formula & space group & system & functional & remark & result & observed \\
\hline
Mg$_2$STe & P3m1, #156 & (0001) in-plane biaxial strain of +2.25%, no out-of-plane cell relaxation & r2SCAN & - & average nearest-neighbour interatomic distance 2.568 Å; shortest bond length from Mg to its first coordination sphere 2.459 Å; distance from magnesium to the furthest atom in its first coordination sphere 2.835 Å & - \\
HfTi2C3 & P-3m1 & - & PBEsol & - & mean atomic volume 12.8 A^3/atom & - \\
MgO$_2$Zn & R-3m, #166 & - & PBEsol & - & computed minimum direct energy gap 2.929 eV & MgO2Zn (alloy, P63mc): band gap = 4.5 eV (film) \\
Na4BaAs2 & R-3m & - & r2SCAN & doubtful & ε$_s$ 19.2 & - \\
monoclinic zirconia & - & uniaxial [010] strain of -1.2% & PBEsol0 & - & computed minimum direct energy gap 6.012 eV & unstrained ZrO2 (monoclinic, P21/c): smallest direct gap = 5.3 eV (electron energy loss spectroscopy) \\
CsC8 & P6/mmm & - & MACE-MPA-0 (machine-learned potential) & - & E$_{form}$ -0.17 eV per atom & CsC8 (phase not stated): formation enthalpy = -83.2 kJ/mol \\
platinum monogermanide (PtGe) & P3m1, #156 & - & LAK & - & DOS within ~0.2 eV of E$_F$ 0.500 states/eV per atom & - \\
Ag$_4$Au$_3$CuSb$_4$ & I-42m, #121 & - & PBEsol & - & DOS within ~0.4 eV of E$_F$ 0.306 states/eV per atom; arithmetic mean of the Voigt and Reuss shear moduli 16.32 GPa; isotropic Young's modulus in the Voigt–Reuss–Hill (VRH) scheme 46.27 GPa; highest zone-center phonon frequency of the computed cell 159.6 cm-1; ΔE$_{mix}$ vs. P4/nmm AgCuSb and P4/nmm AgAuSb 5.028 meV per atom; Hill-averaged Poisson ratio 0.418 & - \\